DFT results

Formula, Space group, System, Method, Remark, Calculated electronic band gap [eV], experimental value
chalcopyrite CuInSe₂, "I-42d, No. 122", "+2.25% uniaxial strain along [110], other dimensions held", PBEsol+D3(BJ), -, 0.00, "unstrained CuInSe2 (chalcopyrite, I-42d): band gap 1.04 eV"
HfZrP₂Br₂, -, "sheet, on the lattice of HfZrP2Cl2", HSE06@PBE, -, 2.74, -
CdZnSSe, "R3m, No. 160", -, DFT-HSE06, -, 1.70, "Cd0.5Zn0.5S0.5Se0.5 (wurtzite, P63mc): band gap 2.43 eV (film, 300 K, optical transmission)"
SrYZnTaO6, F-43m, -, revPBE, -, 2.72, -
Ga4AlSb5, I-4, -, WC, -, 0.30, "Al0.2Ga0.8Sb (alloy, F-43m): band gap 0.94 eV (300 K, cast ingot, p-type 8.6e17 to 2.8e18 cm-3, optical)"
PbSe, -, sheet, rSCAN, -, 1.65, -
ZnGeN₂, "R3m, No. 160", +1.6% biaxial strain in the (0001) plane, PBEsol0, -, 0.98, unstrained ZnGeN2 (Pna21): band gap 3.3 eV (approximate value)
WMoS₄, "Pm, No. 6", -, DFT-HSE06, -, 1.40, "WMoS4 (alloy, P63/mmc): band gap 1.4 eV (photoluminescence at ambient conditions)"
CuInPI, "I2₁2₁2₁, No. 24", +1.5% shear strain between [010] and [001], DFT-HSE06, "doubtful: the step to a band edge, which was taken from another method's bands, may not hold here", 1.05, -
MgZnO₂, "R-3m, No. 166", "-4.5% biaxial strain in the (0001) plane, other dimensions held", vdW-DF-cx, -, 3.19, "MgZnO2 (alloy, P63mc): band gap 4.5 eV (film)"
In₂B₅AlN₈, "P3m1, No. 156", +2% biaxial strain in the (0001) plane, DFT (LDA), -, 0.00, -
CdSn₃S₄, "R-3m, No. 166", -3% uniaxial strain along [0001], AM05, -, 0.00, -
Pb₂ZrTiO₆, "R3m, No. 160", -, DFT-PBE, -, 2.63, -
cubic perovskite KNbO₃, -, +1.5% biaxial strain in the (001) plane, DFT-PBEsol, -, 1.45, -
TiWO₅, "Pmma, No. 51", -, DFT (LDA), -, 0.35, -
Lu2In2AlGaN6, Pm, on the lattice of Sc2In2AlGaN6, DFT-PBE, -, 1.72, -